DFT results

Within r²SCAN, Tb$_5$CoBi$_2$ (Pnma) is found to have a volume per atom of 27.6 Å3/atom.

Pt$_7$In (Fm-3m) was studied in r²SCAN, where its volume per atom equals 15.7 Å3/atom.

Sr$_3$NdMn$_2$O$_8$ (Amm2) was studied in r²SCAN, where its volume per atom equals 13.0 Å3/atom.

wurtzite mercury sulfide was studied in r2SCAN+rVV10, where its volume per atom equals 25.6 Å3/atom. In the lab, HgS (F-43m) shows a volume of 25.05 Å³/atom (diffraction).